Computed values

* tetragonal niobium pentoxide (P4_2/m, No. 84): r2SCAN volume 14 Å³/atom; vs measured: Nb2O5 (C2/c): volume = 11.91 Å³/atom (diffraction)
* rhombohedral Mg8Rh3IrCu12 (R-3m, No. 166): r2SCAN volume 14 Å³/atom